Computed values

Compound & Space group & System & experimental value & Functional & Remark & Result \\
\hline
hexagonal Sc$_{2}$Co$_{3}$Ga & P6$_{3}$/mmc & - & - & PET-OMat-S (machine-learned potential) & doubtful: it relaxed to a cell whose proportions differ from the given one's by over 8% & K$_{0}$ 125 GPa \\
cubic RuPdP & F-43m & Au on the Pd site, 1 out of 8 & - & DFT-r2SCAN & - & lattice parameter a 5.576 Å; ⟨d⟩ from the doped site to its 4 NNs 2.475 Å; volumetric strain based on volume per atom 0.794 % \\
KNbO3 & Pm-3m & - & KNbO3 (P4mm): volume 12.98 Å³/atom (diffraction) & DFT-r2SCAN & - & V/N 13 Å3/atom \\
Ta$_{2}$CS$_{2}$ & - & neutral vacancy on the S sublattice in a sheet, 35-atom supercell & - & DFT-PBEsol & doubtful & WF 5.4 eV \\
tetragonal ScW$_{2}$Al$_{4}$ & I4/mmm & - & - & AM05 & - & density of states within about 0.4 eV of the Fermi energy 0.465 states/eV per atom \\
monoclinic Y$_{2}$AuP$_{2}$O(110) & C2/m & t$_{film}$ = 7.7 Å & - & SG4 & doubtful: it includes the strain energy of another functional's geometry & γ$_{surf}$ 1.2 J m⁻² \\
tetragonal Sc$_{4}$Ge$_{2}$O(100) & I4/mmm & t$_{film}$ = 10.3 Å & - & DFT-PBEsol & - & density of states within about 0.2 eV of the Fermi energy 0.985 states/eV per atom \\
orthorhombic Zr$_{2}$Ru$_{3}$PdSi$_{3}$(010) & Amm2 & t$_{film}$ = 10.9 Å & - & r2SCAN+D3(BJ) & - & WF 3.7 eV \\
VMn$_{3}$Te$_{8}$ & - & neutral antisite vanadium on the Mn sublattice in a sheet, 36-atom supercell & - & DFT-r2SCAN & - & thickness between the outermost atoms 3.366 Å; average displacement of first-nearest-neighbor atoms away from the defect site 0.044 Å; maximum host-atom displacement Δr$_{max}$ 0.221 Å \\
tetragonal ordered CoIn$_{0.2}$Al$_{0.8}$(110) & P4/mmm & t$_{film}$ = 6.0 Å & - & DFT-r2SCAN & - & theoretical band gap 0.0 eV \\
orthorhombic WPd$_{2}$(100) & Immm & t$_{film}$ = 4.1 Å & - & DFT-HSE06 & doubtful & density of states within about 0.2 eV of the Fermi energy 0.861 states/eV per atom \\
GeSb2Te4 & R-3m & (10-11) surface, 11.0 Å film & - & DFT-r2SCAN & doubtful: it includes the strain energy of another functional's geometry & γ$_{surf}$ 0.2 J m⁻² \\
trigonal Li$_{2}$WF$_{6}$ & P-31m & neutral O interstitial, pure-element reservoirs, 27-atom supercell & - & DFT (LDA) & - & E$_{f}$ -3.9 eV \\
monoclinic ordered CuAl$_{0.25}$Ga$_{0.75}$O$_{2}$ & C2/m & - & - & DFT-r2SCAN & - & V/N 11 Å3/atom \\
hexagonal BaNi$_{3}$Zn$_{2}$ & P6/mmm & neutral Ne interstitial, pure-element reservoirs, 36-atom supercell & - & DFT-r2SCAN & - & E$_{f}$ 2.1 eV \\
monoclinic CdGeBr$_{4}$ & C2/m & - & - & DFT-HSE06 & - & electron effective mass m* 0.46 m0 \\